crystal  space group  system  theory  remark  E_vac − E_VBM [eV]  experiment
Na4ZnCdS4  I222  (001) surface, 10.9 Å film  DFT-LDA  -  4.95  -
orthorhombic PbF2(010) surface  -  7.7 Å film  DFT-LDA  -  6.88  -
InAl2P3(11-20) surface  P3m1  8.0 Å film  r2SCAN meta-GGA  -  5.83  -
3R-WS2  R3m  sheet, 4 layers  r²SCAN+rVV10  doubtful  5.11  WS2 (R3m): ionisation energy = 5.74 eV (film, 1 layer)
2H-InAs(10-10) surface  -  7.4 Å film  r2SCAN meta-GGA  -  5.14  InAs (F-43m): ionisation energy = 5.3 eV (photoemission threshold)
ordered Hf0.5Zr0.5O2(010) surface  Pmmn  5.4 Å film  HSE06@PBE  -  6.07  -
zinc-blende CdTe(110) surface  F-43m  9.4 Å film  HSE06@PBE  -  5.73  ionisation energy = 5.8 eV ((110) face)
ordered SnS1.5Se0.5  C2/m  freestanding sheet, 2 layers  r²SCAN+D3(BJ)  -  6.58  -
antifluorite Li2Se(111) surface  -  10.3 Å film  DFT-LDA  -  4.74  -
CuPt-ordered In0.5Ga0.5P(11-20) surface  R3m  8.0 Å film  DFT-LDA  -  5.46  -
alpha-Sn(111) surface  -  11.5 Å film, hydrogen-capped  r²SCAN+SOC  -  4.64  -
ordered Rb0.5K0.5Cl(11-20) surface  R-3m  9.0 Å film  PBE+D3(BJ)  -  5.75  -
ordered PbSe0.5Te0.5(001) surface  P-1  14.5 Å film  HSE06@PBE  -  4.37  -
YSc2N3  C2/m  (010) surface, 9.9 Å film  PBE0  -  3.69  -
GeSSe  P3m1  freestanding sheet, 4 layers  SCAN  doubtful: the smearing may have much effect on the result  5.62  -
CdInAlS4  -  freestanding sheet  DFT (PBE)  doubtful  5.28  -